{"formula": "intermetallic Pt3Rh", "sg": "Cmmm", "xc": "DFT (PBEsol)", "energy of formation [eV per atom]": 0.00}
{"formula": "intermetallic TiNb4Ru5", "sg": "P4/mmm", "xc": "PET-OMat-S (machine-learned potential)", "bulk modulus [GPa]": 222}
{"formula": "zirconium tungsten carbide (ZrWC)", "sg": "Ima2", "xc": "MS2", "remark": "doubtful: it includes the strain energy of another functional's geometry", "energy of formation [eV per atom]": 0.11}
{"formula": "Sn2SiGeO8", "sg": "Pmmm", "xc": "DFT (PBEsol)", "volume [Å³ per atom]": 10.5}
{"formula": "Hg2BiBr", "sg": "P3m1", "xc": "DFT (PBE)", "energy of formation [eV per atom]": -0.13}
{"formula": "intermetallic Mn2FeNi", "sg": "P4/mmm", "case": "-1.5% uniaxial deformation along [110]", "xc": "MACE-MPA-0 (machine-learned potential)", "energy relative to the unstrained cell [meV/atom]": 0.844, "uniaxial stress, positive in tension [GPa]": -1.406}
{"formula": "BaSrZrHfO6", "sg": "F-43m", "xc": "DFT (PBE)", "mean electron mass [electron masses]": 0.49}
{"formula": "BiSbSe3", "case": "freestanding sheet", "xc": "DFT (PBE)", "theoretical smallest direct gap [eV]": 1.089}
{"formula": "molybdenum nitride (Mo2N)", "sg": "R-3m", "experiment": "Mo2N (I41/amd): volume 11.76 Å³/atom (diffraction)", "xc": "r2SCAN+rVV10", "volume [Å³ per atom]": 11.9}
{"formula": "Al3As2Sb", "sg": "I-4m2", "xc": "PET-MAD-S 1.6 (machine-learned potential)", "energy of formation [eV per atom]": -0.47}
{"formula": "SbBr3", "sg": "C2/m", "case": "-2.4% uniaxial deformation along [100]", "xc": "PBEsol+D3(BJ)", "energy relative to the unstrained cell [meV/atom]": 1.248, "uniaxial stress, positive in tension [GPa]": -0.530}
{"formula": "rutile-type ZrO2", "sg": "P42/mnm", "xc": "rigid-ion Morse (force field)", "energy relative to the Pca21 structure [meV/atom]": -66.29}